Computed values

Calculations on a Hf dopant on a Li site in LiNbO3-type lithium tantalate (1 in every 8 substituted) with DFT-LDA yield a theoretical widest gap in the density of states around E_F of 3.220 eV and a theoretical electronic gap between occupied and empty levels of 0.000 eV. Experiment gives undoped LiTaO3 (R3c) an optical gap of 4.64 eV (single crystal, optical absorption).
Calculations on a neutral vacant Cu site in rhombohedral K3Cu3As2 (potassium copper arsenide) [R-3m] (periodic cell with 32 atoms) with r2SCAN meta-GGA yield a theoretical widest gap in the density of states around E_F of 1.064 eV and a theoretical electronic gap between occupied and empty levels of 0.000 eV.
With HSE06 hybrid DFT, we obtain for a neutral vacant Cr site in rhombohedral BaTl2Cr2O8 (barium thallium chromium oxide) [R-3m] (periodic cell with 26 atoms) a theoretical widest gap in the density of states around E_F of 2.895 eV and a theoretical electronic gap between occupied and empty levels of 2.895 eV.
Calculations on a Rb dopant on a Cs site (next to 1 Cl and 5 I) in orthorhombic Cs4ClI3 [Cmmm] (1 in every 16 substituted) with GW (G0W0@r2SCAN) yield a theoretical widest gap in the density of states around E_F of 6.056 eV and a theoretical electronic gap between occupied and empty levels of 6.056 eV.
Calculations on Mg substituting for Zn in Cu2ZnGeTe4 [I-42m] (1 in 4) with r2SCAN meta-GGA yield a theoretical widest gap in the density of states around E_F of 0.251 eV and a theoretical electronic gap between occupied and empty levels of 0.000 eV.
Calculations on hexagonal CaPdO3 (calcium palladium oxide) [P6322] with DSH yield a theoretical widest gap in the density of states around E_F of 4.618 eV and a theoretical electronic gap between occupied and empty levels of 4.618 eV.
Calculations on a neutral native Rb interstitial in orthorhombic RbTe (rubidium telluride) [Pbam] (periodic cell with 32 atoms) with HSE06 hybrid DFT (remark: doubtful: the cell, or its vacuum, may be too small for this result) yield a theoretical widest gap in the density of states around E_F of 0.512 eV and a theoretical electronic gap between occupied and empty levels of 0.000 eV.
With HISS, we obtain for a S dopant on an O site (site 4 of 6) in triclinic RbMnO2 (rubidium manganese oxide) [P-1] (1 in every 12 substituted) (remark: not the ground state) a theoretical widest gap in the density of states around E_F of 3.459 eV, a theoretical electronic gap between occupied and empty levels of 3.459 eV, a net magnetic moment of the simulation cell (spin only) of 24 μB and a maximum local spin moment of 3.488 μB.